Crystal & Symmetry & Case & Theory & Remark & Result & observed \\
\hline
monoclinic Ir2P3N & #4 & - & AM05 & doubtful: it includes the strain energy of another functional's geometry & energy of mixing from IrN2 and IrP2 in the P21/c structure 161.2 meV/atom & - \\
monoclinic La4N2O3 & #12 & neutral O self-interstitial (O(i)), cell size N_atoms = 45 & DFT-HSE06 & - & calculated widest gap near the Fermi level 2.639 eV; calculated gap between filled and empty levels 2.639 eV & - \\
tetragonal ordered CuS0.5Te0.5 & #99 & Br substituting for S (BrS), 12.5% Br substitution & r2SCAN+D3(BJ) & - & lattice constant a 3.732 Å; lattice constant c 5.608 Å; mean distance from the doped site to its 4 nearest neighbours 2.524 Å; change in volume per atom 2.304 % & - \\
ZrV2Ru3 & P4/mmm & - & mBEEF & - & calculated band gap 0.00 eV & - \\
triclinic Y6CoBr10 & #2 & (010) face, 8.0 Å thick film & HISS & - & magnetic moment 0.06 μB/atom & - \\
trigonal HfZr3Sb2P2 & #156 & neutral Hf-site vacancy (VHf), cell size N_atoms = 32 & r2SCAN+SOC & - & density of states within about 0.4 eV of the Fermi level 0.429 states/eV per atom & - \\
tetragonal ZrCuGe & #129 & Ag substituting for Cu (AgCu), substitution level 1/8 & r2SCAN+rVV10 & - & density of states within about 0.4 eV of the Fermi level 0.370 states/eV per atom & - \\
monoclinic Pd5Ag2 & #15 & - & r2SCAN+rVV10 & - & volume 15.3 Å³/atom & - \\
trigonal ordered GaTe0.375Se0.625 & #156 & - & MACE-MPA-0+D3(BJ) (machine-learned potential) & - & shear modulus (Hill average) 18.91 GPa; Young's modulus (Hill average) 47.76 GPa; elastic constant C11 75.83 GPa; elastic constant C12 23.14 GPa; elastic constant C13 15.69 GPa; elastic constant C33 49.77 GPa & - \\
triclinic Sc3Te2Se2 & #2 & Ga substituting for Sc (GaSc) (next to 3 Se and 3 Te), substitution level 1/12 & DFT-r2SCAN & - & lattice constant a 3.958 Å; lattice constant b 6.821 Å; lattice constant c 7.107 Å; mean distance from the doped site to its 6 nearest neighbours 2.900 Å; change in volume per atom 1.709 % & - \\
tetragonal W2Cr4GeSi & #123 & - & DFT-PBEsol & - & volume 12.8 Å³/atom & - \\
monoclinic Hf3Zr2SSe9 & #8 & 2D sheet, 2 layers thick & HSE12 & - & calculated smallest direct gap 1.471 eV & - \\
tetragonal ordered Ge0.875Si0.125 & #115 & neutral Ge-site vacancy (VGe) (site 1 of 4), Si-rich limit, 32-atom supercell & DFT-PBEsol & doubtful & formation energy 2.67 eV & - \\
monoclinic Ba3Pd2PtMn3Ga3 & #8 & - & SevenNet-l3i5 (machine-learned potential) & - & volume 25.3 Å³/atom & - \\
gamma-Mg2SiO4 & - & Te substituting for Si (TeSi), substitution level 1/8 & DFT-r2SCAN & - & lattice constant a 8.156 Å; mean distance from the doped site to its 4 nearest neighbours 2.028 Å; change in volume per atom 3.554 % & - \\
orthorhombic PdAu & #51 & (100) face, 9.3 Å thick film & DFT-r2SCAN & - & density of states within about 0.2 eV of the Fermi level 0.735 states/eV per atom & - \\
tetragonal FeAlGe & #107 & Sn substituting for Ge (SnGe), substitution level 1/9 & DFT-r2SCAN & - & density of states within about 0.4 eV of the Fermi level 0.184 states/eV per atom; spin polarisation near the Fermi level 82.05 %; net spin moment of the cell 9 μB; largest spin moment on one atom 1.340 μB & - \\
tetragonal Pt2CuGa & #139 & (100) face, 4.0 Å thick film & HISS+SOC & - & work function 5.02 eV & - \\
Ta5Ru6Cu & Immm & neutral H interstitial, 24-atom cell, from the pure elements & DFT-PBEsol & - & formation energy 0.34 eV & - \\
monoclinic Ga3AlN2As2 & #6 & neutral Al-site vacancy (VAl), 32-atom cell, chemical potentials of the pure elements & DFT-r2SCAN & - & formation energy 1.46 eV & - \\
NbV2Ir5 & Amm2 & - & optB88-vdW & doubtful: it includes the strain energy of another functional's geometry & formation energy -0.50 eV/atom & - \\
1T-NbS2 & - & Ge substituting for Nb (GeNb), substitution level 1/9 & optB88-vdW & - & density of states within about 0.4 eV of the Fermi level 0.477 states/eV per atom & - \\
monoclinic Mg4Ce2PtCu & #6 & - & PBEsol+SOC & - & largest spin moment on one atom 0.671 μB; largest orbital moment on one atom, in size 0.747 μB & - \\
cubic ScIrCoGa & #216 & (110) face, 6.4 Å thick film & DFT-HSE06 & doubtful: the cells may be in different spin or electronic states, so their differences needn't come from the stated change & work function 3.92 eV & - \\
SrGaN & P4/nmm & (100) surface, 7.5 Å film & HSEsol & - & calculated band gap 0.00 eV & - \\
tetragonal Hf5Ru4Co & #123 & (110) face, 4.5 Å thick film & DFT-r2SCAN & - & surface energy 2.23 J/m2 & - \\
monoclinic Sc2TiZnN & #10 & In substituting for Zn (InZn), substitution level 1/6 & DFT-r2SCAN & - & substitution energy -0.64 eV & - \\
orthorhombic Bi2WO6 & #41 & - & DFT-r2SCAN & - & volume 14.0 Å³/atom & Bi2WO6 (Pca21): volume = 13.55 Å³/atom (diffraction) \\
cubic CsVCl6 & #216 & Mo substituting for vanadium (Mo(V)), substitution level 1/4 & r2SCAN+SOC & - & net spin moment of the cell 0.997 μB; largest spin moment on one atom 0.759 μB; largest orbital moment on one atom, in size 0.336 μB & - \\
tetragonal VWPd4 & #123 & - & PET-OMAD-S (machine-learned potential) & without LO-TO splitting & highest zone-center phonon 277 cm-1 & - \\
orthorhombic Cs2SnBrCl3I2 & #42 & - & DFT-PBEsol & doubtful & mean electronic relative permittivity 3.752; long-wavelength refractive index (mean over directions) 1.937 & - \\
monoclinic Ca2Ir2GaAl & #15 & (001) face, 8.3 Å thick film & MACE-MPA-0 (machine-learned potential) & - & surface energy 0.97 J/m2 & - \\